compound  symmetry  system  experiment  method  remark  result
NiRu₂  P3̄m1  -  -  SG4  without LO-TO splitting  maximum zone-center phonon frequency (no LO-TO splitting) 260 1/cm
Pb₂SrS₃  P3̄m1  -  -  DD-RSH-CAM  -  calculated minimum direct energy gap 1.783 eV
Al₄PAsSb₂  R3m  -  -  mBJ  -  hole conductivity effective mass (directional harmonic mean) 0.303 m₀
WRh₂  Cmcm  -  -  MS2  doubtful: it includes the strain energy of another functional's geometry  formation energy per atom -0.2 eV per atom
ZrVW₂  P4/mmm  lattice fixed to that of NbVW₂  -  r2SCAN meta-GGA  -  electrical resistivity at 300 K 19 uOhm cm
LaAgZnAl2  Imm2  -  -  DFT (PBEsol)  -  frequency of the lowest Γ-point optical mode (negative values denote imaginary frequencies) 71.06 1/cm; electron-phonon coupling strength λ 0.372; electron mean free path at 300 K 8.121 nm
SnPtO₄  I4₁md  -  -  r2SCAN+rVV10  -  formation energy per atom -1.3 eV per atom
MgPtCuGa  F4̄3m  -  -  HSE06 hybrid DFT  -  density of electronic states g(E) within roughly 0.2 eV on either side of the Fermi level 0.247 states/eV per atom; Fermi-surface average of vF 12.85 10⁵ m/s
PtAu₄  I4/m  ε_biax = -1.5% in the (100) plane  -  HSE06 hybrid DFT  -  calculated band gap Eg 0.0 eV
CsRbHfCl6  F-43m  -  -  DD-r2SCANH  -  calculated band gap Eg 7.4 eV
MgLa₂GaN  P4/mmm  -  -  DFT (PBEsol)  -  ρ 5.819 g/cm3; mean nearest-neighbour distance 2.536 Å; a-axis lattice constant 5.059 Å; c 4.302 Å; Ga-site bond length averaged over the 12 nearest neighbours 3.406 Å
VMoC₂  R3m  lattice fixed to that of TiMoC₂  -  r2SCAN+SOC  -  density of electronic states g(E) within roughly 0.2 eV on either side of the Fermi level 0.532 states/eV per atom; Fermi-surface average of vF 3.474 10⁵ m/s
MgYPd₄  F4̄3m  -  -  HSEsol  -  V/N 17 A^3/atom
K₂AlGaTe₄  I4̄2m  -  -  DFT-LDA  -  V/N 30 A^3/atom
TiAlH6  R-3  on the lattice of CrAlH6  -  HSE06 hybrid DFT  doubtful: the run may have ended in a false, metastable or unconverged electronic or spin state  density of electronic states g(E) within roughly 0.2 eV on either side of the Fermi level 0.226 states/eV per atom
Mg₃O₂Se  Cc  -  -  SCAN+rVV10  -  V/N 15 A^3/atom
Zr₃Ti₆C₂N  C2/m  -  -  DFT (PBEsol)  -  K0 137 GPa
Sn₄Te₃S₂Se₃  Cm  -  -  rVV10  -  density of electronic states g(E) within roughly 0.4 eV on either side of the Fermi level 0.408 states/eV per atom
V₄LiCuC₂  P6̄m2  -  -  HSE06 hybrid DFT  -  calculated band gap Eg 0.0 eV
MgCd₂O₃  Cc  -  -  r2SCAN+D4  doubtful  average high-frequency dielectric constant 4.457; long-wavelength index of refraction (isotropic average) 2.111
InGa2Al2N5  Cm  -  -  DFT (PBEsol)  -  average high-frequency dielectric constant 5.781; long-wavelength index of refraction (isotropic average) 2.404
ordered Si₀.₅Ge₀.₁₂₅Sn₀.₃₇₅  Pmm2  at a pressure of 2 GPa  -  rev-vdW-DF2  -  density of electronic states g(E) within roughly 0.2 eV on either side of the Fermi level 0.046 states/eV per atom
Cu₂SbAsS₈  C2  -  -  r2SCAN+D3(BJ)  -  formation energy per atom -0.1 eV per atom
ReMoS₃Te  P3m1  -  -  optPBE-vdW  -  formation energy per atom -0.5 eV per atom
Mg₃Y₃Zn₂Al  P6̄2m  -  -  HSE06 hybrid DFT  -  formation energy per atom -0.3 eV per atom
Cs₂K₂Mg₄SbAs₃  I4mm  -  -  r2SCAN meta-GGA  -  calculated band gap Eg 1.4 eV
AlN  F4̄3m  -  AlN (P63mc): volume = 10.43 Å³/atom (diffraction)  optB88-vdW  -  V/N 11 A^3/atom
SiPdGe  P-62m  -  -  HSE06 hybrid DFT  doubtful: it includes the strain energy of another functional's geometry  formation energy per atom 0.0 eV per atom
β-V₂O₅  -  +2.4% biaxial strain parallel to (001), zero out-of-plane strain  -  PET-OMAD-S+D3(BJ) (machine-learned potential)  -  frequency of the lowest Γ-point optical mode (negative values denote imaginary frequencies) 57.26 1/cm
BaSrLi  I4mm  -  -  WC  -  density of electronic states g(E) within roughly 0.2 eV on either side of the Fermi level 1.344 states/eV per atom
ordered Mo₀.₂₅W₀.₇₅  Immm  ε_biax = +2% in the (010) plane  -  r2SCAN meta-GGA  -  largest Mo–ligand distance in the first coordination shell 2.797 Å; strain along the (010) plane normal -1.628 %
RbLaAu₂Br₆  R3  -  -  HSE06 hybrid DFT  -  calculated band gap Eg 1.2 eV